With optB88-vdW, we obtain for AuNaC₂N₂ in R3̄ (at 5 GPa) an electron effective mass of 0.10 m_e.

Calculations on LiSbSe₂ in I4₁/amd (+1.5% biaxial strain in the (100) plane) with GGA-PBE yield a theoretical band gap of 0.00 eV.

Calculations on Au2InGaO4 in C2/m (-3% uniaxial strain along [001]) with GGA-PBEsol yield a volume of 13.1 Å³/atom.

Calculations on In4AlSb5 in R3m with MACE-MPA-0 (machine-learned potential) yield a bulk modulus of 42 GPa.

Calculations on Ge9Si in I-4m2 with PBE+D3(BJ) yield a formation energy of 0.02 eV/atom.

Calculations on lead tin sulfide (Pb₄SnS₅) in Immm with DFT-LDA yield a volume of 24.7 Å³/atom.

Calculations on GeSi3 in P3m1 (at 1 GPa) with B3LYP yield a theoretical smallest direct gap of 2.024 eV.

Calculations on WMoCo6 in P-6m2 with TPSS yield a magnetic moment of 0.25 μB/atom.

With GFN1-xTB (tight binding), we obtain for wurtzite SiGe (+1.2% biaxial strain in the (0001) plane) a lowest optical phonon at the zone centre (negative if imaginary) of 63.64 cm⁻¹.

In experiments on SnSb (Fm-3m), the volume is 28.79 Å³/atom (diffraction). Calculations on rock-salt SnSb in Fm-3m with PET-OMat-S (machine-learned potential) yield a volume of 29.5 Å³/atom.

With HSE, we obtain for SrHf3O6 in P4/mmm a theoretical band gap of 0.00 eV.

With GGA-PBE, we obtain for intermetallic Fe₂Co₂Ni₃ in I4mm a formation energy of -0.01 eV/atom.

Calculations on Ni₄GeSi₃ in R3 (-2.25% biaxial strain in the (10-10) plane, other dimensions held) with PET-OMat-S (machine-learned potential) yield an energy relative to the unstrained cell of 14.11 meV/atom and a mean in-plane stress, positive in tension of -9.025 GPa.

Calculations on Zr2MoRh3 in R-3m (-1.5% biaxial strain in the (0001) plane) with GGA-PBE yield a volume of 16.7 Å³/atom.

With GGA-PBEsol, we obtain for sodium lanthanum hafnium oxide (NaLaHf₂O₆) in I4̄2m (+2% uniaxial strain along [001]) a volume of 13.2 Å³/atom.

In the lab, MgS (Fm-3m) shows a bulk modulus of 78.9 GPa. Calculations on rock-salt MgS in Fm-3m with PBE+SOC yield a bulk modulus of 75 GPa.

With GGA-PBEsol, we obtain for In₂PSb in P3m1 (+1% biaxial strain in the (11-20) plane) a volume of 30.2 Å³/atom.

Calculations on magnesium zinc oxide (MgZn₃O₄) in P3m1 (-2.4% biaxial strain in the (11-20) plane) with GGA-PBEsol (remark: without LO-TO splitting) yield a highest zone-center phonon of 588 cm-1.

Calculations on Al₄SeS₃ in P3̄m1 (P-3m1 order with 17% unlike pairs) with PET-OMat-S+D3(BJ) (machine-learned potential) yield a highest zone-centre vibration of the computed cell of 484.6 cm⁻¹ and an energy relative to the P3m1 order of 0.199 meV/atom.

Calculations on vanadium hafnium silicide (VHf₇Si₈) in Pmmm with PET-OMAD-S (machine-learned potential) yield a formation energy of -0.49 eV/atom.

With r²SCAN, we obtain for WPt in Pmma (-1% biaxial strain in the (100) plane) a theoretical band gap of 0.00 eV.

Calculations on VW2NbS8 in Pmm2 (+1.6% biaxial strain in the (010) plane, other dimensions held) with PBE+D3(BJ) yield a magnetic moment of 0.12 μB/atom.

With GGA-PBEsol, we obtain for lithium platinum fluoride (Li₂PtF₆) in P4₂/mnm (+3% biaxial strain in the (001) plane) a theoretical smallest direct gap of 2.386 eV.

With GGA-PBE, we obtain for cubic PbCsBr₃ (remark: without LO-TO splitting) a highest zone-center phonon of 71 cm-1.